Calculated properties

orthorhombic ordered CdS0.8Se0.2 (100) surface [Imm2, No. 44], t_film = 4.2 Å by DFT (r2SCAN) -> IP 6.12 eV
rhombohedral NaLaTe2 (10-10) surface [R-3m, No. 166], t_film = 5.3 Å by DFT (r2SCAN) -> IP 4.70 eV
monoclinic ordered Mg0.5Zn0.5Br2 [C2/m, No. 12], freestanding sheet, layer count 3 by DFT-LDA -> IP 7.39 eV
trigonal TiSiC2 (11-20) surface [P3m1, No. 156], t_film = 4.9 Å by DFT-LDA -> IP 4.52 eV
zinc-blende SnC (110) surface, 3.6 Å layer with hydrogen surface passivation by DFT (PBE) -> IP 4.91 eV
rhombohedral SnBiSbTe4 [R3m, No. 160], freestanding sheet, 1 monolayer by rVV10 (remark: doubtful) -> IP 5.18 eV
orthorhombic SnGe4Si (100) surface [Imm2, No. 44], 8.2 Å layer with hydrogen surface passivation by DFT (PBEsol) -> IP 4.44 eV
beta-GaSe, freestanding sheet, 1 monolayer by LDA+SOC -> IP 5.99 eV; vs experiment: GaSe (P-6m2): ionisation energy = 5.4 eV (ultraviolet photoemission in ultrahigh vacuum)
monoclinic ordered Sn0.25Si0.75 (100) surface [C2/m, No. 12], 6.6 Å layer with hydrogen surface passivation by AM05 -> IP 4.63 eV
rhombohedral Y2O3 (0001) surface [R-3c, No. 167], t_film = 7.6 Å by DFT-LDA -> IP 4.37 eV
tetragonal WO3 (100) surface [P4/ncc, No. 130], t_film = 5.3 Å by DFT (PBE) -> IP 8.37 eV
KSbS2 [C2/c], (001) surface, 5.9 Å film by r²SCAN+rVV10 -> IP 5.08 eV
monoclinic Bi3SbTe6 [Cm, No. 8], freestanding sheet, 1 monolayer by r²SCAN+D3(BJ) (remark: doubtful) -> IP 5.46 eV
MnPSe3 [R-3], sheet, 1 layer by r²SCAN+rVV10 (remark: not the ground state) -> IP 5.09 eV
SnPbSSe, freestanding sheet by rSCAN -> IP 4.28 eV
3C-SiC (110) surface [F-43m, No. 216], 6.2 Å layer with hydrogen surface passivation by DFT-LDA -> IP 5.33 eV
rhombohedral ordered In0.4Al0.6As (11-20) surface [R3m, No. 160], t_film = 4.1 Å by DFT (PBEsol) -> IP 5.44 eV
tetragonal ordered Cs0.5K0.5HF2 (100) surface [I422, No. 97], t_film = 14.8 Å by HSE06@PBE (remark: doubtful: the cells may differ in a second way, such as a distortion that only some of them made, so their differences needn't come from the stated change) -> IP 9.34 eV
trigonal AuYS2 (11-20) surface [P3m1, No. 156], t_film = 11.0 Å by RPBE -> IP 3.98 eV
rhombohedral ordered PbSe0.5Te0.5 (11-20) surface [R-3m, No. 166], t_film = 4.4 Å by DFT (r2SCAN) -> IP 4.90 eV
rhombohedral Sb2Se3, freestanding sheet, 1 monolayer by r²SCAN+D3(BJ) -> IP 5.57 eV; vs experiment: Sb2Se3 (orthorhombic, Pbnm setting, Pnma): ionisation energy = 5.13 eV ((100) face, XPS valence band edge and secondary electron cut-off)
In3GaN4 [Cm], (010) surface, 3.5 Å film by PBEsol+D3(BJ) -> IP 5.41 eV
rhombohedral ordered In0.5Ga0.5As0.5Sb0.5 (11-20) surface [R3m, No. 160], t_film = 8.8 Å by DFT (PBE) -> IP 4.73 eV
CdHgTe2 [P3m1], (11-20) surface, 4.6 Å film by DFT-LDA -> IP 5.59 eV
zinc-blende ZnTe (110) surface, t_film = 10.7 Å by r²SCAN+D3(BJ) -> IP 5.38 eV; vs experiment: ionisation energy = 5.76 eV ((110) face)
Bi2S3, freestanding sheet by DFT (PBE) -> IP 6.44 eV
monoclinic ordered W0.5Mo0.5Se2 [C2/m, No. 12], freestanding sheet, layer count 2 by DFT-LDA -> IP 5.29 eV
ordered GaS0.5Se0.5, freestanding sheet by r²SCAN+D3(BJ) (remark: doubtful) -> IP 6.41 eV
berndtite (SnS2) [P-3m1, No. 164], freestanding sheet, layer count 2 by PBE0@PBE -> IP 7.65 eV; vs experiment: SnS2 (P-3m1): ionisation energy = 6.54 eV
Mg2SnSiN4 [I-4], (100) surface, 4.7 Å film by hybrid DFT (HSE06) -> IP 4.92 eV
ordered Sb2Se1.5Te1.5, freestanding sheet by revTPSS -> IP 5.11 eV
BiSb3Se4Te2 [Pm], sheet, 2 layers by PBE+D3(BJ) -> IP 5.20 eV